Task: estimate the r²SCAN+rVV10 result for V3Sb4 (Fmmm, no. 69).
Answer: calculated band-gap energy 0.00 eV

In experiments on AgF2 (Pbca), the band gap is 2.2 eV (alpha-AgF2, ceramic, spectroscopic ellipsometry).
Task: estimate the HSE06 result for alpha-AgF2 (Pbca, no. 61).
Answer: calculated band-gap energy 2.57 eV

Q: What does r²SCAN give for WSi (P2_13, no. 198)?
A: The calculated band-gap energy is 0.00 eV.

Q: What does r²SCAN+U+rVV10 give for MnFe3In4O12 (Pmma)?
A: The calculated band-gap energy is 1.94 eV.